DFT results

With optPBE-vdW, we obtain for InAlRh$_4$La$_4$ in C2/m, no. 12 a heat of formation of -0.8 eV/atom.
Calculations on vanadium monophosphide in I4$_1$md, no. 109 with GAM yield a compression modulus of 204 GPa.
With DFT-PBEsol, we obtain for La4Pt2Pd2As3P in Cm (Cm order) an energy relative to the ordered Imm2 structure of -6.830 meV/atom.
Calculations on W2TiMoS8 in Pmm2 with rev-vdW-DF2 yield an electronic density of states near the Fermi level (within about 0.4 eV) of 0.300 states/eV per atom.
With hybrid DFT (HSE06), we obtain for HfZrSr$_2$O$_6$ in P2$_1$/c, no. 14 a calculated band gap of 5.5 eV.
With N12, we obtain for V3Al in P4/mmm a compression modulus of 178 GPa.
With LDA (VWN), we obtain for delta3-molybdenum mononitride (at 20 GPa) an electronic density of states near the Fermi level (within about 0.4 eV) of 0.386 states/eV per atom.
Calculations on C$_3$Si in Pmma, no. 51 (+3% biaxial strain in the (001) plane) with SevenNet-l3i5 (machine-learned potential) (remark: doubtful: it relaxed to a cell whose proportions differ from the given one's by over 8%) yield a total energy per atom referenced to zero strain of 11.30 meV/atom and an average in-plane normal stress (+ tensile, − compressive) of 7.514 GPa.
Calculations on MnFeSn in Pnma with DFT (r2SCAN) (remark: doubtful; without LO-TO splitting) yield a highest optical phonon frequency at Γ of 242 1/cm.
Calculations on ordered TaW$_{4.5}$Mo$_{0.5}$ in P$\bar{3}$m1, no. 164 (+1.6% biaxial strain in the (11-20) plane) with DFT (r2SCAN) yield a calculated band gap of 0.0 eV.
With r2SCAN+D3(BJ), we obtain for GaSb$_2$Se in R3m, no. 160 a lattice constant a of 3.944 Å, a cell parameter along the c axis of 23.61 Å, a volumetric mass density of 6.142 g/cm^3, a mean nearest-neighbour distance of 2.704 Å, a shortest Ga–neighbor distance in the first coordination shell of 2.559 Å and a largest Ga–ligand distance in the first coordination shell of 2.559 Å.
With MS1, we obtain for ordered Mg$_{0.5}$Zn$_{0.5}$O in C2/m, no. 12 a calculated smallest direct gap of 2.591 eV. In experiments on Mg0.5Zn0.5O (alloy, P63mc), the band gap is 4.5 eV (film).
Calculations on titanium trisulphide in P2$_1$/m, no. 11 (+4.5% shear strain between [010] and [001]) with rev-vdW-DF2 (remark: doubtful: the gap is so narrow that the bands may be inverted) yield a harmonic mean of the directional hole effective masses of 0.683 m_0. Measurements on unstrained TiS3 (P21/m) find a hole mass of 0.95 m_e (along b, nano-ARPES).
Calculations on ZnRh$_4$Sc$_2$Ge in R$\bar{3}$m, no. 166 with HSEsol yield an electronic density of states near the Fermi level (within about 0.2 eV) of 0.101 states/eV per atom.
With DFT-PBEsol, we obtain for Mn4Ni5 in I4/mmm (-1.5% biaxial strain in the (001) plane) (remark: not the ground state) a lattice strain perpendicular to the (001) planes of 1.769 %.
Calculations on Zn$_3$CdMg$_3$O$_7$ in R3m, no. 160 with vdW-DF-cx yield a calculated band gap of 0.7 eV.
Calculations on ReSnSSe$_3$ in Pm, no. 6 with rVV10 yield a heat of formation of -0.2 eV/atom.
Calculations on copper monoxide in P6$_3$mc, no. 186 with DFT (r2SCAN) yield a volumetric mass density of 5.917 g/cm^3, a mean nearest-neighbour distance of 1.923 Å, a lattice constant a of 3.130 Å, a cell parameter along the c axis of 10.52 Å and an average distance from the Cu site to its 4 nearest neighbors of 1.936 Å. When CuO (tenorite, C2/c) is measured, the density is 6.508 g/cm³ (299 K).
Calculations on Ga2ScB2N5 in R3m with DFT (r2SCAN) yield a harmonic mean of the directional hole effective masses of 0.661 m_0 and a median photon energy of the optical transitions of 8.149 eV.
With WC, we obtain for Cu$_3$Mn$_2$Ge in P6$_3$/mmc, no. 194 (remark: not the ground state) an electronic density of states near the Fermi level (within about 0.4 eV) of 0.728 states/eV per atom, a spin polarisation of the electronic states near the Fermi level of -51.72 % and a highest spin moment of any atom of 3.412 μB.
Calculations on tetragonal barium metatitanate with GW (G₀W₀@PBE) yield a calculated band gap of 3.3 eV. As measured, it has a band gap of 3.4 eV.
With PBEsol+D3(BJ), we obtain for PbH3Br in Cmc21 a conduction-band effective mass of 0.26 m_0.
Calculations on PAt3 in R-3 (+1.5% biaxial strain in the (0001) plane) with rev-vdW-DF2 yield a lattice constant a of 7.284 Å, a cell parameter along the c axis of 20.01 Å and a volumetric mass density of 7.164 g/cm^3.
With DFT (r2SCAN), we obtain for Be$_7$HgS$_6$Se$_2$ in P3m1, no. 156 a strong optical absorption onset E$_{onset}$ at 10 μm⁻¹ of 4.054 eV, a reflectivity R(λ = 589 nm) of 18.55 %, a n(589 nm) of 2.512, an extinction coefficient at 589 nm of 0.037, a n(193 nm) of 3.591 and an extinction coefficient at 193 nm of 1.125.
Calculations on Sn$_3$TiS$_8$ in P3m1, no. 156 (+1% uniaxial strain along [1-100]) with SevenNet-l3i5+D3(BJ) (machine-learned potential) yield a volume of 22 Å3/atom.
With hybrid DFT (HSE06), we obtain for In2AlNAs2 in P-3m1 (remark: doubtful: it includes the strain energy of another functional's geometry) a heat of formation of 0.1 eV/atom.
With DFT (r2SCAN), we obtain for Sb3Se3O in P63/m a volume of 27 Å3/atom.
With hybrid DFT (HSE06), we obtain for In$_2$Ni$_2$Au in I4mm, no. 107 (remark: doubtful: it relaxed to a cell whose proportions differ from the given one's by over 8%) a calculated band gap of 0.0 eV.
Calculations on Cu$_7$Au$_3$ in C2/m, no. 12 with vdW-DF yield an electronic density of states near the Fermi level (within about 0.2 eV) of 0.269 states/eV per atom.
With hybrid DFT (HSE06), we obtain for Sn$_5$MgS$_6$ in C2/m, no. 12 an average distance from the S site to its 6 nearest neighbors of 2.886 Å.
Calculations on NiRu$_2$Hf$_3$ in I4/mmm, no. 139 (I4/mmm order with 67% unlike pairs) with AM05 yield an electronic density of states near the Fermi level (within about 0.4 eV) of 0.649 states/eV per atom.
Calculations on WVTa$_2$N$_4$ in P3m1, no. 156 (-1.2% biaxial strain in the (0001) plane) with DFT (r2SCAN) yield a lattice strain perpendicular to the (0001) planes of 0.536 %.